{"formula": "In6SSe4Te", "case": "two-dimensional (2D) nanosheet", "xc": "HSE06", "remark": "doubtful", "electron affinity [eV]": 3.85}
{"formula": "AgIn", "sg": "P-6m2", "case": "+4.5% biaxial strain in the (0001) plane", "xc": "WC+SOC", "average DOS within approximately ±0.2 eV of the Fermi level [states/eV per atom]": 0.321, "avg. Fermi velocity vF [10⁵ m/s]": 11.05}
{"formula": "S5Se3Sn2Ti2", "sg": "Pm", "xc": "r2SCAN+D3(BJ)", "V/N [Å³/atom]": 22.5}
{"formula": "In4As3P", "sg": "P-43m", "case": "+2.4% biaxial strain in the (001) plane", "xc": "PBE+D3(BJ)", "remark": "doubtful: differences from other cells or methods may come from unequal k-meshes, smearings or other settings", "frequency of the lowest Γ-point optical mode (negative values denote imaginary frequencies) [cm⁻¹]": 40.54}
{"formula": "AlGaO3", "sg": "R3c", "xc": "PBE", "hole effective mass (harmonic mean over directions) [mₑ]": 1.535}
{"formula": "GeO8Si2Sn", "sg": "C2", "case": "+2.4% uniaxial strain along [010]", "xc": "PBEsol", "lattice parameter a [Å]": 7.105, "b-axis length [Å]": 7.292, "c [Å]": 7.232, "density [g/cm³]": 3.328, "mean nearest-neighbour distance [Å]": 1.666, "shortest O–neighbor distance in the first coordination shell [Å]": 1.629}
{"formula": "Pb2BiNbO6", "sg": "P4/mmm", "xc": "PBEsol", "average DOS within approximately ±0.2 eV of the Fermi level [states/eV per atom]": 0.211}
{"formula": "BaNb2O6Pb", "sg": "P4/mmm", "case": "P4/mmm order with 33% unlike pairs", "xc": "LAK", "average DOS within approximately ±0.4 eV of the Fermi level [states/eV per atom]": 0.295}
{"formula": "C2SiTa", "sg": "P3m1", "case": "+3% biaxial strain in the (0001) plane", "xc": "MACE-MPA-0 (machine-learned potential)", "V/N [Å³/atom]": 12.9}
{"formula": "sodium iodide (NaI)", "sg": "Fm-3m", "xc": "PBE", "calculated lowest direct bandgap [eV]": 3.579, "measured": "band gap = 5.9 eV (at an uncertain temperature)"}
{"formula": "ErSeTeTl", "sg": "R3m", "xc": "PBE", "magnetization M [μ_B/atom]": 0.69}
{"formula": "PtS4Sn", "sg": "P2/m", "case": "-2.25% biaxial strain in the (001) plane, other dimensions held", "xc": "GW (G0W0 from PBE)", "calculated lowest direct bandgap [eV]": 1.659}
{"formula": "cubic rubidium calcium fluoride", "xc": "PBEsol", "frequency of the lowest Γ-point optical mode (negative values denote imaginary frequencies) [cm⁻¹]": 52.21, "average high-frequency dielectric constant": 2.191, "static refractive index n(0) averaged over directions": 1.480, "birefringence (ne − no)": 0.000}
{"formula": "SrNi5", "sg": "P6/mmm", "case": "on the lattice of LaNi5", "xc": "PBE", "average DOS within approximately ±0.2 eV of the Fermi level [states/eV per atom]": 1.177, "spin polarization near the Fermi level [%]": -48.10, "maximum spin magnetic moment on a single atom [μB]": 0.484}
{"formula": "Mg4SnSiO8", "sg": "F-43m", "xc": "PBEsol", "calculated lowest direct bandgap [eV]": 3.155}
{"formula": "γ-P3N5", "sg": "Imm2", "case": "-2.4% biaxial strain in the (001) plane", "xc": "PBEsol+D3(BJ)", "remark": "doubtful", "hole effective mass (harmonic mean over directions) [mₑ]": 1.056}